Simulation summary

r2SCAN meta-GGA gives TaRu₃Al₂ in Cmmm a room-temperature resistivity of 8.3 μΩ cm.
r2SCAN meta-GGA gives PdAu₃ in I4/mmm a room-temperature resistivity of 2.5 μΩ cm.
r2SCAN meta-GGA predicts that TiAgAl in Immm has a room-temperature resistivity of 44.6 μΩ cm.
GGA-PBEsol predicts that BaLaSi₂Ge₂ in P3̄m1 (using the BaLaAl₂Ge₂ cell parameters) has a room-temperature resistivity of 58.8 μΩ cm.
GGA-PBEsol predicts that SrLaPt₂As₂ in P3̄m1 has a room-temperature resistivity of 24.8 μΩ cm.
GGA-PBEsol predicts that TiZrCN in R3m (using the HfZrCN cell parameters) has a room-temperature resistivity of 25.3 μΩ cm.
GGA-PBEsol predicts that HfZr₃CN₃ in Pm3̄m has a room-temperature resistivity of 13.1 μΩ cm.
GGA-PBEsol predicts that Sc₂GaAl₃ in Pmm2 has a room-temperature resistivity of 16.9 μΩ cm.
r2SCAN meta-GGA predicts that LuY4 in I4/m has a room-temperature resistivity of 73.5 μΩ cm.
GGA-PBEsol gives WVRh₆ in P6̄m2 a room-temperature resistivity of 14.2 μΩ cm.
r2SCAN meta-GGA predicts that Ti₃Ru₂In₃ in P6̄2m has a room-temperature resistivity of 76.6 μΩ cm.
r2SCAN meta-GGA predicts that ZrAs in R3m (remark: doubtful) has a room-temperature resistivity of 54.3 μΩ cm. When ZrAs (P63/mmc) is measured, the resistivity is 393 μΩ cm (powder, 300 K, four-lead).
r2SCAN meta-GGA gives La2Al2Te in R-3m a room-temperature resistivity of 62.9 μΩ cm.
GGA-PBEsol gives BaPt₂Ga₂ in I4/mmm a room-temperature resistivity of 22.9 μΩ cm.
r2SCAN meta-GGA predicts that Mg₄PdAg in P4/mmm has a room-temperature resistivity of 4.9 μΩ cm.
r2SCAN meta-GGA gives Ta₄ZrVN₆ in P6̄ a room-temperature resistivity of 24.9 μΩ cm.